Calculations on Mn2PAs (No. 26) ((001) in-plane biaxial strain of +1.5%) with DFT-PBE yield a net magnetic moment of 0.79 μB/atom.
Calculations on Pt2CoNiSi4 (No. 6) with DFT-PBE (remark: doubtful: it includes the strain energy of another functional's geometry) yield a formation energy of -0.60 eV/atom.
Calculations on HfZrGe2O8 (No. 21) with SevenNet-0+D3(BJ) (machine-learned potential) (remark: without LO-TO splitting) yield a highest zone-center phonon frequency of 855 cm-1.
Calculations on a 2D sheet of VOBr (biaxial strain ε∥ = +2%) with DFT (r2SCAN) yield a largest spin moment on one atom of 1.553 μB, an energy relative to the unstrained cell of 8.134 meV/atom and a mean in-plane stress, positive in tension of 2.969 N/m.
With DFT-PBE, we obtain for Fe2Cu9Bi2Sb (No. 38) a largest spin moment on one atom of 2.820 μB.
With PBE+U, we obtain for GdMnSi2 (No. 141) a formation energy of -0.55 eV/atom.
With rVV10, we obtain for BiNiSe3 (No. 12) (under 4.5 GPa pressure) a density of states within about 0.2 eV of the Fermi level of 0.499 states/eV per atom.
With GLLB-SC, we obtain for HgZnS2 (No. 160) ((11-20) in-plane biaxial strain of -0.8%) a theoretical smallest direct gap of 1.323 eV.
Calculations on enargite Cu3AsS4 ((001) in-plane biaxial strain of -1.6%) with PBEsol0 yield a theoretical band gap of 1.80 eV. Experiment gives unstrained Cu3AsS4 (Pmn21) a band gap of 1.24 eV.
Calculations on In2Ga3AlP6 (No. 8) with DFT-PBEsol yield a density of 4.135 g/cm³, a mean distance to the nearest neighbour of 2.382 Å, a lattice constant a of 20.55 Å, a lattice constant b of 3.937 Å, a lattice constant c of 6.469 Å and a β of the conventional cell of 90.00 °.
With DFT-PBE, we obtain for Sc2TiBiO6 (No. 146) (remark: doubtful: it includes the strain energy of another functional's geometry) a formation energy of -2.70 eV/atom.
Calculations on wurtzite CdSe (No. 186) with WC yield a hole mass (harmonic mean over directions) of 0.160 m_e. Experimentally, it has a hole mass of 0.6 m_e.
With DFT (r2SCAN), we obtain for TiTaRu2 (No. 123) a volume of 15.1 Å³/atom.
Calculations on a 2D sheet of AlN (biaxial strain ε∥ = +0.8%) with rev-vdW-DF2 yield a lowest optical phonon at the zone centre (negative if imaginary) of 426.0 cm⁻¹.
Calculations on Li4NaF5 (I4/mmm) with DFT-PBE yield a theoretical smallest direct gap of 7.966 eV.
With optB88-vdW, we obtain for Pd3NiGeSi3 (No. 6) a density of states within about 0.2 eV of the Fermi level of 0.292 states/eV per atom.